First-principles data

We ran PBE on the scandium tantalum oxide ScTaO$_{4}$ (space group #36) (remark: doubtful: it includes the strain energy of another functional's geometry) and found that its formation energy per atom is -3.06 eV/atom.
Experiment gives ZrS (P4/nmm) a = 3.55, c = 6.31 Å (diffraction). When the zirconium sulfide ZrS (space group #129) is calculated with PBE, the cell parameter a is 3.607 angstrom, the cell parameter along the c axis is 5.536 angstrom, the density is 5.685 g cm⁻³ and the mean nearest-neighbour (NN) spacing is 2.620 angstrom.
When AlBP$_{2}$ (space group #156) (-2% (0001) biaxial strain) is calculated with HSE06@PBE, the calculated E$_{g}$^dir is 1.943 eV.
We ran PW91 on face-centered cubic Pt and found that its DOS within ~0.2 eV of E$_{F}$ is 1.901 states/eV per atom and its ⟨v$_{F}$⟩ is 3.985 10⁵ m/s.
In the lab, HfO2 (phase not stated) shows an electronic permittivity of 4 (refractive index squared) and a refractive index of 2.08 (at 600 nm, 298 K). We ran PBEsol on t-HfO$_{2}$ and found that its lowest optical phonon frequency at Γ (imaginary shown as negative) is 101.2 cm⁻¹, its relative permittivity ε$_{r}$ (electronic contribution, averaged over directions) is 5.030, its directionally averaged long-wavelength refractive index is 2.243 and its optical anisotropy Δn (n$_{e}$ − n$_{o}$) is -0.094.
When spinel CoRh$_{2}$O$_{4}$ is calculated with mBJ, the calculated energy gap is 2.44 eV.
We ran LDA on L11 PtCu (space group R-3m) (-1% biaxial strain in the (0001) plane) and found that its atomic volume is 13.0 Å³/atom.
Measurements on PbSnO3 (Fd-3m) find a band gap of 2.8 eV (powder, UV-vis diffuse reflectance). When PbSnO3 (space group Amm2) is calculated with GW (G₀W₀@PBEsol), the calculated E$_{g}$^dir is 3.064 eV.